Simulation summary

* cubic Co3O4: r2SCAN elastic constant C33 318 GPa, elastic constant C44 110 GPa, elastic constant C66 110 GPa
* KAg2PS4 (I-42m): r2SCAN0 volume 23 Å³/atom [measured: volume 22.56 Å³/atom (diffraction)]